DFT results

the RPA on the volume (on r2SCAN's orbitals) gives ScPO₄·2H₂O (P2₁/c) a RPA equilibrium volume of 10.32 Å^3/atom. Measurements on it find a volume of 10.27 Å³/atom (293 K, diffraction).
r²SCAN predicts that the aluminum tantalum nitride AlTa₇N₈ (Fm3̄m) has a theoretical density of 14.07 g/cm3, a ΔE vs. competing phases of 373 meV atom⁻¹, an energy of cohesion of 7.12 eV atom⁻¹ and an electronic density of states at the Fermi level N(EF) of 0.42 per eV per atom.
G0W0 from r2SCAN predicts that KBC₂NH₉ (P2₁/c) has a calculated min. direct gap (G0W0, incl. SOC) of 6.91 eV and a smallest vertical gap minus band gap by single-shot GW including spin-orbit effects of 0.10 eV.
optB86b-vdW gives TiCuSiAs (P4/nmm) a magnetization M of 0.00 Bohr magnetons per atom.
r²SCAN gives the Zr-Mn-Ga-Sn compound ZrMn₆Ga₂Sn₄ (P6/mmm) a largest local moment of 3.63 μB, a saturation magnetization of 1.02 T, an absolute spin polarisation at the Fermi level of 35 % and an E(lowest non-FM order) − E(FM) of 14 meV per magnetic atom.
r²SCAN gives the Sr-Pd-Pb compound SrPd₂Pb₂ (P4/nmm) a ΔEf of -0.55 eV atom⁻¹.
r²SCAN gives CaAlO(BO₃) (Ccc2) a magnetization M of 0.00 Bohr magnetons per atom.
r²SCAN predicts that L12 YIn₃ (spin-restricted) has a shear modulus of 25.8 GPa and a Young's modulus of 67.8 GPa.
r²SCAN gives the (010) facet of Fe-Ni compound Fe₃Ni₈ (C2/m) a work function Φ of 4.67 eV.
HSE06 predicts that CsCa(N₃)₃·H₂O (P1̄) has a calculated lowest direct bandgap of 5.41 eV.
r²SCAN gives the barium copper phosphide Ba₂Cu₆P₅ (I4/mmm) a cell volume per atom of 17.9 Å^3/atom.
AFQMC on cohesion (with the RPA's size correction) predicts that the lead tin sulfide PbSnS₂ (Pmc2₁) has an auxiliary-field QMC cohesive energy E_coh of 3.769 eV atom⁻¹ and a correlation share of E_coh of 53 %.
r2SCAN+U predicts that the calcium vanadium oxide CaV₄O₆ (P2₁/m) has a K0 of 175 GPa.
r²SCAN predicts that a (110)-oriented zinc-blende magnesium selenide surface (F4̄3m) has an ionization potential (IP) of 6.45 eV.
HSE06 predicts that the silver aluminum chromium sulfide AgAlCr₄S₈ (F4̄3m) has a cell volume per atom of 18.4 Å^3/atom.
HSE06 gives the calcium arsenide CaAs₂ (Pna2₁) a calculated band gap Eg of 1.50 eV.
r2SCAN+rVV10 predicts that Ra₂GeS₄ (Pnma) has a cell volume per atom of 28.2 Å^3/atom.
r²SCAN predicts that Zr3Fe8Cu (R3m) has a theoretical density of 7.65 g/cm3, a ΔE vs. competing phases of 73 meV atom⁻¹, an energy of cohesion of 4.94 eV atom⁻¹ and an electronic density of states at the Fermi level N(EF) of 0.70 per eV per atom.
GGA-PBEsol predicts that Ni7GaAs2 (I4/mmm) has a cell volume per atom of 12.2 Å^3/atom.
r²SCAN gives the lead magnesium chloride PbMg₂Cl₆ (P3̄1m) an ε(0) of 11.5.
r2SCAN+U predicts that the (10-12) surface of Mg2Mn3O8 (P63mc) (remark: may be polar) has a surface formation energy of 1.43 J m⁻².
the RPA on formation and cohesion (on r2SCAN's orbitals) predicts that half-Heusler LiMgAs has a RPA atomization energy per atom of 2.77 eV atom⁻¹.
r²SCAN gives the strontium iridium oxide SrIrO₄ (C2/c) a largest local moment of 0.92 μB, a saturation magnetization of 0.00 T and an E(lowest non-FM order) − E(FM) of -146 meV per magnetic atom.
G0W0 with spin-orbit coupling gives ordered Cd₀.₈Zn₀.₂Te (R3m) a calculated band gap Eg of 1.52 eV. In the lab, Cd0.8Zn0.2Te (alloy, F-43m) shows a band gap of 1.57 eV (300 K, optical transmission cut-on).